DFT results

According to r2SCAN+rVV10, rock-salt PbTe(001) surface (Fm-3m) (16.4 Å thick film) has an electron affinity of 3.68 eV. In the lab, PbTe (Fm-3m) shows an electron affinity of 4.6 eV (photoemission).
At the HSE06@PBE level, rhombohedral AlGaP2(11-20) surface (R3m) (7.8 Å thick film) shows an electron affinity of 3.96 eV.
At the r²SCAN level, trigonal Mo2AlKO8(10-10) surface (P-3m1) (4.9 Å thick film) shows an electron affinity of 5.96 eV.
At the GGA-PBEsol level, orthorhombic Au2S3(010) surface (Fdd2) (3.5 Å thick film) shows an electron affinity of 3.83 eV.
At the GGA-PBE level, rhombohedral InZnScO4(11-20) surface (R3m) (5.1 Å thick film) shows an electron affinity of 3.31 eV.
According to HSE, neutral antisite Sb on the Bi sublattice (Sb_Bi) (site 1 of 3) in a sheet of Bi3SbTe6 (20-atom simulation cell) (remark: doubtful) has an electron affinity of 4.45 eV.
According to revPBE+D3(BJ), a (110) film of Ca2SrPBi (about 9 Å thick (on the ordered crystal's own axes), with As for the outermost Bi) has an electron affinity of 3.10 eV.
According to DFT-LDA, a free-standing 2D crystal of monoclinic SnGeS2Se2 (Pm) (3-layer) (remark: doubtful) has an electron affinity of 5.76 eV.
According to GGA-PBEsol, the (110) surface of Ba2YTaO6 (Fm-3m) (6.0 Å film) has an electron affinity of 2.74 eV.
According to GGA-PBE, perovskite LuLaO3(001) surface (8.7 Å thick film) has an electron affinity of 2.01 eV.
At the r²SCAN level, the (11-20) surface of Ga5PAs2Sb2 (R3m) (8.2 Å film) shows an electron affinity of 3.93 eV.
According to GGA-PBE, orthorhombic GaScN2(010) surface (Pmmn) (9.0 Å thick film) has an electron affinity of 2.59 eV.